Calculated properties

When AuNa3O3 [P42/mnm] is calculated with PBE0, the computed lowest direct bandgap is 4.537 eV.

When a two-dimensional crystal of ordered Sb2S1.5Te1.5 (+0.5% biaxial strain in its plane) is calculated with LAK, the computed lowest direct bandgap is 1.207 eV.

When ordered In0.75Al0.25N [Pm] (+2% uniaxial strain along [100], other dimensions held) is calculated with LDA, the computed lowest direct bandgap is 0.259 eV.

We ran GW (G0W0 from PBE) on Br2ClCsPb [P4/mmm] (+2% biaxial strain in the (110) plane) and found that its computed lowest direct bandgap is 2.373 eV. Measurements on unstrained Br2ClCsPb (alloy, Pnma) find a band gap of 2.59 eV.

We ran HSE06@PBE on wurtzite indium phosphide [P63mc] (-0.8% uniaxial strain along [1-100]) and found that its computed lowest direct bandgap is 1.399 eV. In the lab, InP (P63mc) shows a band gap of 1.42 eV (nanostructure, 300 K, photoluminescence).

When SnSeO4 [Pnma] (on the lattice of SnSO4) is calculated with HSE06@PBE, the computed lowest direct bandgap is 4.191 eV.

We ran HSE06@PBE on ordered Cd0.5Zn0.5Te [P3m1] and found that its computed lowest direct bandgap is 1.547 eV.

We ran HSE06@PBE on Hf2O7SSi2 [Cm] (+1.8% shear strain between [100] and [010]) and found that its computed lowest direct bandgap is 5.217 eV.